DFT results

- Ca$_{2}$RuIrSn$_{4}$ [Amm2, No. 38], copper on the iridium site, on 1 of 4 sublattice sites: r²SCAN mean density of states in a window of roughly ±0.4 eV centred on E$_{F}$ 0.423 states/eV per atom
- RhSbS [P2$_{1}$3, No. 198]: PBEsol+DMFT largest local d moment surviving at long times in the paramagnet 0.027 μ_B, maximum equal-time d-shell moment 1.162 μ_B
- Nb$_{2}$Se [P4/nmm, No. 129]: r2SCAN+D3(BJ) formation energy from the elements -0.63 eV per atom
- V3Pd2 [I4/mmm], neutral V vacancy (8-fold site), 25-atom cell: TM mean density of states in a window of roughly ±0.4 eV centred on E$_{F}$ 0.918 states/eV per atom
- CdZn2S3 [Cc]: HSE06 calculated minimum direct energy gap 2.838 eV
- NiC2N2S2 [C2/m], Fe substituting for Ni, 1 in 4: r2SCAN+rVV10 (remark: doubtful) calculated widest band gap in the vicinity of the Fermi level 0.528 eV, calculated HOMO-LUMO gap 0.528 eV; vs observed: undoped NiC2N2S2 (C2/m): band gap = 2.5 eV (powder, diffuse reflectance)
- NbW$_{4}$CrN$_{6}$ [P$\bar{6}$m2, No. 187], neutral antisite chromium on the tungsten sublattice (site 2 of 2), 48-atom supercell, elemental reference states: SevenNet-0 (machine-learned potential) (remark: not the ground state) E$_{f}$ -0.51 eV
- MgCd$_{2}$Hg$_{2}$Te$_{5}$ [R3m, No. 160], (11$\bar{2}$0) face, 4.6 Å thick film: PBEsol conduction band minimum below the vacuum level 3.50 eV